Simulation summary

formula & symmetry & method & atomic volume [A^3/atom] & measured \\
\hline
rock-salt SrS & Fm-3m & r²SCAN+D3(BJ) & 27 & volume = 27.14 Å³/atom (diffraction) \\
rhombohedral indium aluminum gallium oxide (InAl₂GaO₆) & R3 & DFT-r2SCAN & 10 & - \\
rhombohedral indium copper oxide (InCu₃O₂) & R3̄m & DFT-PBEsol & 15 & - \\
orthorhombic strontium calcium silicide (SrCaSi) & Pnma & PET-OMat-S (machine-learned potential) & 30 & volume = 30.63 Å³/atom (diffraction) \\